Simulation summary

| Formula | Symmetry | Case | experiment | Theory | Remark | Result |
|---|---|---|---|---|---|---|
| Zn(OH)2·H2O | P1, #1 | (010) surface plane | - | GGA-PBEsol | may be polar | surface energy per unit area 0.94 J/m2 |
| InS | Pnnm | - | formation enthalpy = -138.1 kJ/mol, or -0.7157 eV/atom (298.15 K) | r²SCAN | - | formation energy per atom -0.71 eV atom⁻¹ |
| arsenic selenide (As2Se3) | C2, #5 | - | As2Se3 (amorphous, glass): density = 4.64 g/cm³; As2Se3 (phase not stated): cohesive energy = 2.93 eV per atom (heats of formation) | r2SCAN+rVV10 | - | theoretical density 4.82 g/cm3; ΔE vs. competing phases 12 meV/atom; E_coh 2.97 eV atom⁻¹ |
| Li3Be3As2P | P4/nmm | - | - | r²SCAN | - | calculated band gap Eg 1.25 eV |
| GaAlN2 | P3m1 | - | - | B3LYP | - | net magnetic moment μ 0.00 μB/atom |
| Zn10Ni3O16 | C2/m, #12 | - | - | r²SCAN | - | shear modulus of elasticity 64 GPa; Young's modulus (Y) 168 GPa |
| InGeSe | P-3m1, #164 | carriers: electrons | - | PBEsol, with HSE06's band energies | - | μe (best axis, full e–ph matrix elements) 6800 cm²/Vs; basal-plane electron mobility 3500 cm²/Vs; electron mobility along the c axis of a tetragonal, trigonal or hexagonal crystal 6800 cm²/Vs; electron mobility weighted by the density-of-states effective mass to the power 3/2 120 cm²/Vs; electron momentum relaxation time 250 fs; absolute value of the Seebeck coefficient S at n = 10¹⁸ cm⁻³ (n-type, same model) 170 μV K⁻¹ |
| SiPF7 | P1 | - | - | r2SCAN+rVV10 | - | net magnetic moment μ 0.00 μB/atom |
| GaAlS3 | Cc | (110) surface | - | r²SCAN | may be polar | surface energy per unit area 0.53 J/m2 |
| BaIn4Se7 | Pmn21, #31 | temperature: 300 | - | r²SCAN | - | highest principal lattice thermal conductivity (LTC) at 300 K from an r2SCAN phonon BTE calculation 0.48 W m-1 K-1; isotope-pure κph at T = 300 K, averaged over directions (BTE, r2SCAN) 0.40 W m-1 K-1; four-phonon scattering fraction for heat-carrying modes at 300 K from the Boltzmann transport equation with r2SCAN 25.3 %; phonon mean free path at which the normalized cumulative κL reaches 0.5 (BTE with r2SCAN, T = 300 K) 7.7 nm; r2SCAN-BTE κl ∥ a at 300 K 0.32 W m-1 K-1; b-axis κl at T = 300 K obtained by solving the BTE with the r²SCAN functional 0.48 W m-1 K-1 |
| molybdenum monoboride (MoB) | P21/m, #11 | (310) surface plane | - | r²SCAN | - | surface energy per unit area 2.54 J/m2 |
| Ba2SrC6F5 | P-6m2 | - | - | r²SCAN | - | reflectance difference between polarizations at 633 nm 72 points; imaginary part of the interband dielectric function averaged over 800–2500 nm 0.1; mean absorption cross section per unit volume of a small sphere in water at wavelengths from 700 to 1350 nm 41.5 μm² per μm³; mean absorption cross section per unit volume of a small sphere in water at wavelengths from 400 to 700 nm 3.3 μm² per μm³ |
| TlYO3 | Ibca, #73 | - | - | an optimally tuned hybrid with spin-orbit coupling | - | calculated band gap Eg 2.29 eV |
| Mg2Zr3H10 | R-3m | - | - | GGA-PBEsol | - | shear modulus of elasticity 41 GPa; Young's modulus (Y) 108 GPa |
| CuHgCdInTe4 | I-4, #82 | temperature: 600, bands: hse06, carriers: holes, doping: 19 | - | strained cells' stresses (r2SCAN) | - | longitudinal modulus used as AMSET input 67 GPa |
| 1T-tin diselenide | - | - | - | PBEsol, with HSE06's band energies | - | electron mobility weighted by the density-of-states effective mass to the power 3/2 190 cm²/Vs; electron mobility along the c axis of a tetragonal, trigonal or hexagonal crystal 190 cm²/Vs |
| PdAuH | R3m, #160 | - | - | r²SCAN | - | volume 12.1 Å³ per atom |
| CdZnTeSe | R3m, #160 | - | - | r²SCAN | - | compression modulus 50 GPa |
| EuBe8As2P4 | Immm | - | - | HSE | - | calculated band gap Eg 0.21 eV |
| Cs3RbTe3S3 | P1, #1 | (101) surface plane | - | r2SCAN+rVV10 | - | surface energy per unit area 0.26 J/m2 |
| baddeleyite-type niobium oxynitride | - | - | NbON (P21/c): band gap = 2.1 eV (film) | DD-RSH-CAM with spin-orbit coupling | - | calculated band gap Eg 2.80 eV |
| Ge2Te3 | R-3, #148 | - | - | r2SCAN+rVV10 | - | highest principal lattice thermal conductivity (LTC) at 300 K from an r2SCAN phonon BTE calculation 0.93 W m-1 K-1 |
| Ga2Al4Sb3As3 | I-42d, #122 | compare: mixture | - | BEEF-vdW | - | formation energy calculated with the BEEF-vdW functional -0.289 eV atom⁻¹; Bayesian error estimate for the energy of formation (BEEF-vdW) 0.139 eV atom⁻¹; spread in the energy relative to the mixture of competing phases 10 meV/atom; proportion of ensemble members predicting it to be more stable than the competing-phase mixture 0.00 % |
| GaSbTe | R-3m, #166 | - | - | HSE06+D3 | - | volume 28.9 Å³ per atom |